## AlCu2Y2 [Immm, orthorhombic]
r²SCAN results
formation enthalpy: -0.38 eV per atom

## ScSe3Y2 [Immm, orthorhombic]
r²SCAN results
formation enthalpy: -1.93 eV per atom

## K6MgTe4 [P63mc]
r2SCAN+rVV10 results
formation enthalpy: -1.24 eV per atom

## CsO8P2V [C2/m, monoclinic]
r²SCAN results
formation enthalpy: -2.42 eV per atom

## As2CuO6 [C2/c, monoclinic]
r2SCAN+U results
formation enthalpy: -1.24 eV per atom

## HfZrCSe [P63mc]
r²SCAN results
formation enthalpy: -1.35 eV per atom

## Ga5Mg6N [R-3c, rhombohedral]
r²SCAN results
formation enthalpy: -0.26 eV per atom

## C15H9ClN4O [P-1, triclinic]
r2SCAN+rVV10 results
formation enthalpy: 0.03 eV per atom

## Ag2CuS6Te2 [C2/m, monoclinic]
r²SCAN results
formation enthalpy: 0.00 eV per atom

## Ba2GePt6Zn [C2/m, monoclinic]
r²SCAN results
formation enthalpy: -0.71 eV per atom

## Au4BiCa3 [R-3m, rhombohedral]
r²SCAN results
formation enthalpy: -0.73 eV per atom

## Cu4Pd2Pt3 [C2/m, monoclinic]
r²SCAN results
formation enthalpy: -0.12 eV per atom

## AgMg2Zr2 [I4/mmm, tetragonal]
r²SCAN results
formation enthalpy: -0.09 eV per atom

## TbCo3Ga2 [P6/mmm]
r²SCAN results
formation enthalpy: -0.32 eV per atom

## CaCr3(BO3)4 [R32]
r2SCAN+U results
formation enthalpy: -2.61 eV per atom

## ordered Mg0.2Zn0.8Ga [C2/m, monoclinic]
r²SCAN results
formation enthalpy: 0.05 eV per atom

## KMo2O8Pu [P-3m1, trigonal]
r2SCAN+U results
formation enthalpy: -2.41 eV per atom

## C2H8B2F6LiNO [Cmcm, orthorhombic]
r2SCAN+rVV10 results
formation enthalpy: -1.60 eV per atom

## B19 PdTi
r²SCAN results
formation enthalpy: -0.55 eV per atom

## FK2O3Ta [I4mm, tetragonal]
r²SCAN results
formation enthalpy: -2.92 eV per atom

## La2Al3Si4 [Cmce]
r²SCAN results
formation enthalpy: -0.43 eV per atom

## As2Rh3Y [C2/m, monoclinic]
r²SCAN results
formation enthalpy: -0.94 eV per atom

## Al2CaRh2 [P4/nmm, tetragonal]
r²SCAN results
formation enthalpy: -0.84 eV per atom

## La2S3Y2 [C2/m, monoclinic]
r2SCAN+rVV10 results
formation enthalpy: -2.02 eV per atom

## Ag2Br6Th [Pnnm, orthorhombic]
r2SCAN+rVV10 results
formation enthalpy: -1.26 eV per atom

## CFe2GaY [Cmcm, orthorhombic]
r²SCAN results
formation enthalpy: -0.30 eV per atom

## F7FeNa2Ni weberite
r2SCAN+U results
formation enthalpy: -2.71 eV per atom

## Y4UP5 [Immm]
r²SCAN results
formation enthalpy: -1.77 eV per atom

## NiPd2Te6 [C2/m, monoclinic]
r2SCAN+rVV10 results
formation enthalpy: -0.31 eV per atom

## C15 Ru2Th
r²SCAN results
formation enthalpy: -0.30 eV per atom
experiment: formation enthalpy = -86.69 kJ/mol (high-temperature direct synthesis calorimetry)

## Y13In2 [P-1]
r²SCAN results
formation enthalpy: -0.14 eV per atom

## CsGdSeTe2Zn [Cmcm, orthorhombic]
r2SCAN+rVV10 results
formation enthalpy: -1.41 eV per atom